Task: estimate the r2SCAN+rVV10 result for a (011) slab of LaBO3 (lanthanum borate) in Pnma.
Answer: surface energy σ 1.1 J/m²

Q: What does r2SCAN+rVV10 give for a (201) slab of As2 S5 Tl4 in Cm (remark: perhaps lowered by a distortion)?
A: The surface energy σ is 0.3 J/m².

Task: estimate the DFT-r2SCAN result for Cu1 Ir2 Sc3 in Cmmm.
Answer: formation energy -0.9 eV per atom

Task: estimate the Meep, on r2SCAN with the gap of HSE06 result for Mg3 N4 W1 in Pmn21.
Answer: polarization extinction ratio (PER) of the wire grid at 193 nm 36.9 dB and transmittance of the wire-grid polariser at a wavelength of 193 nm 22 %

Q: What does DFT-PBEsol give for Cu4 Sn2 Sr1 in I4/mcm?
A: The crystal density is 7.61 g/cm³, the energy relative to competing phases is 25 meV atom⁻¹ and the density of states at the Fermi energy is 0.31 per eV per atom.

Q: What does r2SCAN+U give for a (121) slab of La1 Mo1 O3 in Pnma?
A: The surface energy σ is 1.5 J/m².

Q: What does DFT-r2SCAN give for a (0001) slab of O12 Y6 Zr1 in R-3 (remark: may be polar)?
A: The surface energy σ is 0.9 J/m².

Task: estimate the DFT-HSE06 result for TlCuZrS3 in Cmcm.
Answer: calculated smallest valence-to-conduction band separation at the same k-point 1.57 eV and calculated E_g (with SOC) 1.54 eV

Q: What does r2SCAN with the coupling to phonons give for Nd3 Rh3 Si1 in C2/m?
A: The electronic specific heat coefficient γ calculated with r2SCAN is 11.35 mJ/(mol K²).

Task: estimate the perturbation theory (r2SCAN) result for Nowotny–Juza lithium zinc arsenide.
Answer: high-frequency dielectric constant used as input to AMSET 10.1

Q: What does DFT-HSE06 give for Pb2PtO6 in P42/mnm (temperature: 300)?
A: The κ_ph at 300 K along the most thermally conductive direction, from the BTE at the HSE06 level is 11.47 W/(m K), the average isotopically pure lattice thermal conductivity at 300 K (BTE, HSE06) is 11.36 W/(m K), the τ_4ph⁻¹/τ_tot⁻¹ for heat-carrying phonons at T = 300 K (HSE06, Boltzmann equation) is 10.7 %, the MFP below which phonons contribute 50% of κ_lat at 300 K (HSE06, BTE) is 36.6 nm, the phonon thermal conductivity along a at 300 K from the BTE with HSE06 force constants is 11.47 W/(m K) and the phononic thermal conductivity κ_ph parallel to the crystallographic b axis at 300 K from the BTE at the HSE06 level is 11.47 W/(m K).

Q: What does DFT-r2SCAN give for Al4 Co1 in Cmmm?
A: The crystal density is 3.71 g/cm³, the energy relative to competing phases is 72 meV atom⁻¹, the atomization energy per atom is 4.05 eV per atom and the density of states at the Fermi energy is 0.20 per eV per atom.

Task: estimate the DFT-HSE06 result for Ba2Ca2Sb2O in I4/mmm.
Answer: formation energy -1.8 eV per atom

Q: What does DFT-HSE06 give for Co1 F6 Mg1 in R-3?
A: The formation energy is -2.5 eV per atom.

Task: estimate the r2SCAN with the gap of HSE06, with independent particles result for Ba1 O4 Sr3 in Pm-3m.
Answer: max. principal optical refractive index extrapolated to zero photon energy 1.85 and effective single-oscillator energy 9.5 eV

Task: estimate the r2SCAN+rVV10 result for a (021) slab of C2F6 (hexafluoroethane) in C2/m.
Answer: surface energy σ 0.1 J/m²

Q: What does r2SCAN, from the Fermi surface give for Ge3 Mo5 in I4/mcm?
A: The average plasma frequency ω_p is 3.11 eV.

Task: estimate the DFT-r2SCAN result for the (010) surface of Sr2YIrO6 in P21/c.
Answer: surface energy σ 1.4 J/m²

Q: What does DFT-r2SCAN give for Al2 Ir1 O6 in P42/mnm?
A: The bulk modulus K is 244 GPa.

Q: What does DFT-r2SCAN give for CuAlCl4 (cuprous aluminum tetrachloride) in P-42c?
A: The magnetization M is 0.0 μB/atom.

Q: What does isotropic Eliashberg theory in r2SCAN give for C4 Nb3 Ti1 in Cmmm?
A: The superconducting critical temperature T_c (isotropic Migdal–Eliashberg, r2SCAN) is 11.0 K.

Q: What does AMSET without the carriers' screening of phonons (r2SCAN's bands fitted to HSE06's, with spin-orbit coupling) give for S1 Te1 Zn2 in R3m?
A: The μ_n at 900 K from AMSET is 57 cm²/(V s), the maximum n-type power factor at 900 K (AMSET) is 5.4 μW/(cm K²), the AMSET-predicted Seebeck coefficient α at 900 K for 10¹⁹ cm⁻³ electron doping is -238 uV/K, the zT_max (n-type, 900 K, assumed κ_lat) is 0.37, the electron mobility μ_e at 900 K along the second-highest-mobility axis (AMSET) is 58 cm²/(V s) and the 1/τ_POP (electrons, pure crystal, 900 K) is 128.8 per ps.

Task: estimate the a Pourbaix diagram (r2SCAN, with tabulated energies of ions and oxides) result for Dy6Ni2Ga in Immm (pH: 7).
Answer: ΔG_pbx (pH 7, 1.23 V) 7.20 eV per atom, fraction of non-O, non-H atoms dissolved or released as gas at pH 7 and 1.23 V 83 % and volume ratio of oxygen-containing solid products to the parent phase at pH 7 and 1.23 V 0.2

Q: What does DFT-r2SCAN give for Bi5 O12 Ti2 in C2/m (remark: the magnetic order is undecided)?
A: The maximum local magnetic moment is 0.15 Bohr magnetons, the magnetization is 0.04 T, the magnitude of the spin polarisation of the Fermi-level density of states is 5 % and the energy of the lowest non-ferromagnetic order relative to the ferromagnetic state is 3 meV per magnetic atom.